Task: estimate the PBEsol+DMFT result for GaMn4Ge3 (space group R3) ((10-10)-plane biaxial strain: +2.4%).
Answer: maximum dynamically screened moment of a d shell in the paramagnetic state 1.714 μ_B, largest equal-time local magnetic moment of any d shell 2.521 μ_B and quasiparticle mass enhancement 1/Z 3.620

Task: estimate the rMS-RPBEl result for GaHf4C2Te (space group P-6m2).
Answer: calculated band gap E_g 0.00 eV

Q: What does WC give for potassium niobate (space group P4mm) (+1.8% shear deformation between [110] and [001]) (remark: doubtful: the cells may differ in a second way, such as a distortion that only some of them made, so their differences needn't come from the stated change)?
A: The m_e* is 0.52 m₀.

Q: What does PET-MAD-S 1.6 (machine-learned potential) give for ZnAg2SiS2Te2 (space group Pm)?
A: The heat of formation is -0.36 eV atom⁻¹.

Q: What does PBEsol+D3(BJ) give for 36H-silicon carbide?
A: The mean atomic volume is 10.2 Å³/atom.
In experiments on it, the volume is 10.33 Å³/atom (diffraction).

Q: What does PBEsol give for Mn2EuLaO6 (space group P4/mmm)?
A: The density is 7.420 g/cm³, the mean nearest-neighbor separation is 2.061 angstrom, the a-axis lattice constant is 3.816 angstrom, the lattice constant c is 7.635 angstrom and the mean distance between the manganese site and the 6 closest atoms is 1.909 angstrom.

Task: estimate the MACE-MPA-0 (machine-learned potential) result for Ag2ScNaCl6 (space group R3) (at a pressure of 6 GPa).
Answer: shear modulus (VRH average) 9.68 GPa, modulus of elasticity (Hill average) 27.46 GPa, single-crystal elastic constant C11 73.15 GPa, single-crystal elastic constant C12 53.65 GPa, single-crystal elastic constant C13 50.17 GPa and single-crystal elastic constant C33 59.14 GPa

Q: What does PBEsol give for AgGdOSe (space group P4/nmm)?
A: The mean atomic volume is 17.9 Å³/atom.